Sc10Ag8TlCd (I4/mmm); r²SCAN; volume 20.5 Å³/atom
CuBi3O6 (P2/m), (110) surface, 9.5 Å film; PBEsol; theoretical smallest direct gap 0.284 eV
InGa2PSb2 (010) (Cm), d_slab = 4.2 Å; r²SCAN; surface energy 0.43 J/m2
CsSnSb (P3m1), substitutional tellurium impurity at the antimony site (TeSb), substitution level 1/9; r2SCAN+D3(BJ) (remark: doubtful); net spin moment of the cell 0.298 μB; largest spin moment on one atom 0.028 μB
Zr6CoIn2 (P-62m); r²SCAN; lattice constant a 8.096 Å; lattice constant c 3.411 Å
ordered CuIn0.5Ga0.5S2 (I-42m); LDA; theoretical widest gap near the Fermi level 0.375 eV; theoretical gap between filled and empty levels 0.375 eV
Pt2NiCu3 (100) (C2/m), d_slab = 15.6 Å; SevenNet-l3i5 (machine-learned potential); surface energy 1.88 J/m2
CaPtAuAl2 (P4/nmm), (100) surface, 8.6 Å film; PBEsol; surface energy 1.18 J/m2
Ru2CoNi2Al5 (110) (P4/mmm), d_slab = 6.2 Å; r²SCAN; magnetic moment 0.06 μB/atom
Rh3Cu (11-20) (R-3m), d_slab = 5.3 Å; r2SCAN+SOC; work function 4.67 eV
Zr6PtGe2 (P31m), neutral zirconium vacancy (VZr) (4-fold site), 27-atom cell, chemical potentials of the pure elements; TM (remark: doubtful: it includes the strain energy of another functional's geometry); formation energy 2.93 eV
Ta2WGe6 (C222), substitutional bismuth impurity at the germanium site (BiGe) (next to 5 Ge, 2 Ta and 3 W), substitution level 1/24; LDA (VWN); density of states within about 0.4 eV of the Fermi level 0.366 states/eV per atom
Co2AgSn4 (R-3m); LDA (remark: doubtful: it includes the strain energy of another functional's geometry); formation energy -0.01 eV/atom
Pb3S2Se (001) (Immm), d_slab = 12.7 Å; HSE06; ionization potential 4.80 eV
RbGdSe2 (R-3m); HISS; volume 31.3 Å³/atom [expt.: volume = 30.84 Å³/atom (153 K, diffraction)]
W5Mo (110) (C2/m), d_slab = 6.0 Å; PET-OMat-S (machine-learned potential); surface energy 3.50 J/m2